Computed values

## Li<sub>3</sub>GaAl<sub>2</sub>O<sub>6</sub> (100) surface in C2/m, 13.0 Å film
DFT (PBEsol) results
theoretical E<sub>g</sub>: 2.46 eV

## epsilon-In<sub>2</sub>S<sub>3</sub> (0001) surface, 11.7 Å film
DFT (PBE) results
theoretical E<sub>g</sub>: 0.92 eV
experimental value: bulk In2S3 (β, I41/amd): band gap 2.1 eV (indirect)

## NiRu in P4/mmm, (110) surface, 5.4 Å film
r2SCAN meta-GGA results
theoretical E<sub>g</sub>: 0.00 eV

## rock-salt RbF (001) surface in Fm-3m, 11.5 Å film
HSE06@PBE results
theoretical E<sub>g</sub>: 6.74 eV
experimental value: bulk RbF (Fm-3m): band gap 10.4 eV

## CdCl<sub>2</sub> in P-4m2, 2D sheet, 1 layer
DFT-LDA results
theoretical E<sub>g</sub>: 3.74 eV
experimental value: bulk CdCl2 (phase not stated): band gap 6.7 eV (35 K, approximate, onset of interband transition above exciton peak, reflectance)

## CsO<sub>3</sub>Cl in Pmn2<sub>1</sub>
r2SCAN meta-GGA results
theoretical E<sub>g</sub>: 5.79 eV

## Ge<sub>4</sub>Te<sub>3</sub>S in R3m
DFT (PBEsol) results
remark: doubtful: the gap is so narrow that the bands may be crossed or inverted
theoretical E<sub>g</sub>: 0.06 eV

## SbOBr in P4/nmm
PBE+D3(BJ) results
theoretical E<sub>g</sub>: 1.52 eV

## 1T-HfS<sub>2</sub> in P-3m1, 2D sheet, 3 layers
r²SCAN+D3(BJ) results
theoretical E<sub>g</sub>: 1.56 eV
experimental value: bulk HfS2 (1T layered, P-3m1): band gap 2.0 eV

## orthorhombic tridymite (SiO2) in C2221, (110) surface, 13.1 Å film
HSEsol results
theoretical E<sub>g</sub>: 3.17 eV
experimental value: bulk SiO2 (phase not stated): band gap 9.0 eV (300 K)

## hexagonal InGaO<sub>3</sub> (10-10) surface in P6<sub>3</sub>/mmc, 11.5 Å film
HSE06@PBE results
theoretical E<sub>g</sub>: 2.60 eV
experimental value: bulk InGaO3 (β-Ga2O3 type, C2/m): band gap 3.3 eV (approximate)

## ScHf<sub>3</sub>ZrAlN<sub>2</sub> in P3m1
DFT (PBE) results
theoretical E<sub>g</sub>: 0.00 eV

## ZrSn<sub>2</sub>S<sub>6</sub> in C2/m, 2D sheet, 2 layers
HSE06@PBE results
theoretical E<sub>g</sub>: 1.89 eV

## MgCdS2 in P3m1
HSE06@PBE results
theoretical E<sub>g</sub>: 2.92 eV

## YSc<sub>2</sub>In<sub>2</sub>N<sub>5</sub> (010) surface in Imm2, 4.6 Å film
PBEsol0 results
theoretical E<sub>g</sub>: 2.64 eV

## In<sub>2</sub>PSb in P3m1
HSE06 hybrid DFT results
theoretical E<sub>g</sub>: 0.00 eV